SnZrS2Se2, 2D sheet, +1.5% biaxial strain in its plane; SCAN (remark: doubtful: the gap is so narrow that the bands may be crossed or inverted); computed minimum direct band gap 0.568 eV
hafnium germanate (space group P-4m2, No. 115), at 16 GPa; PBE0@PBE; computed band gap 3.49 eV
SnGe2STe2 (space group Cm, No. 8), -1% uniaxial strain along [010]; PBE; cell length a 7.682 Å; b lattice parameter 4.163 Å; c lattice constant 10.36 Å; volumetric mass density 5.533 g/cm^3; average nearest-neighbor distance 2.717 Å; distance from tin to the closest atom in its first coordination shell 2.744 Å
GeSi2 (space group Cm, No. 8), +1.5% biaxial strain in the (001) plane; optB86b-vdW; computed band gap 0.28 eV
hcp copper; PBEsol; electronic DOS in a window of about ±0.2 eV centered on the Fermi energy 0.326 states/eV per atom; Fermi velocity averaged over the Fermi surface 9.597 10⁵ m/s; Voigt–Reuss–Hill shear modulus 56.73 GPa; Young's modulus (Voigt–Reuss–Hill average) 152.6 GPa; elastic constant C11 244.8 GPa; elastic constant C12 142.4 GPa; vs expt.: Cu (Fm-3m): shear modulus = 48.3 GPa (293 K, isotropic aggregate), Young's modulus = 125 GPa (annealed)
Co9WTaTi (space group P3m1, No. 156), +2.4% uniaxial strain along [0001]; EAM (force field); cell volume per atom 12.6 Å³/atom
Pb2Cs2Cl3Br3 (space group P-4m2, No. 115), +3% biaxial strain in the (001) plane; HSE06; computed minimum direct band gap 2.806 eV; vs expt.: unstrained CsPbBr1.5Cl1.5 (alloy, Pnma): band gap = 2.6 eV (diffuse reflectance)
Zn3SSeTe (space group P3m1, No. 156); Stillinger-Weber (force field) (remark: without LO-TO splitting); highest optical phonon frequency at Γ 441 cm^-1
body-centered cubic arsenic; r2SCAN; electronic DOS in a window of about ±0.4 eV centered on the Fermi energy 0.498 states/eV per atom
HgPbSeTe (space group R3m, No. 160); PET-MAD-S 1.6 (machine-learned potential) (remark: without LO-TO splitting); highest optical phonon frequency at Γ 123 cm^-1
Co2PtCuAl2 (space group P-4m2); EAM (force field) (remark: doubtful: it relaxed to a cell whose proportions differ from the given one's by over 8%); cell volume per atom 15.5 Å³/atom
tetragonal strontium stannate; r2SCAN; cell length a 5.685 Å; c lattice constant 8.241 Å; volumetric mass density 6.342 g/cm^3; average nearest-neighbor distance 2.165 Å; distance from tin to the closest atom in its first coordination shell 2.053 Å; maximum first-shell bond length around tin 2.060 Å; vs expt.: SrSnO3 (orthorhombic, Pnma): density = 6.56 g/cm³ (powder, X-ray density)
Cu2TiSc (space group P4/mmm, No. 123), -3.6% biaxial strain in the (001) plane; LDA; magnetization M 0.08 Bohr magnetons per atom
NiCoRu (space group P3m1, No. 156); PBE; magnetization M 0.57 Bohr magnetons per atom
Al4Ga2PAs5 (space group P3m1, No. 156), +2.4% shear strain between [0001] and [1-100]; SCAN; computed band gap 1.38 eV
indium phosphate (space group P3_121, No. 152); r2SCAN; computed minimum direct band gap 3.904 eV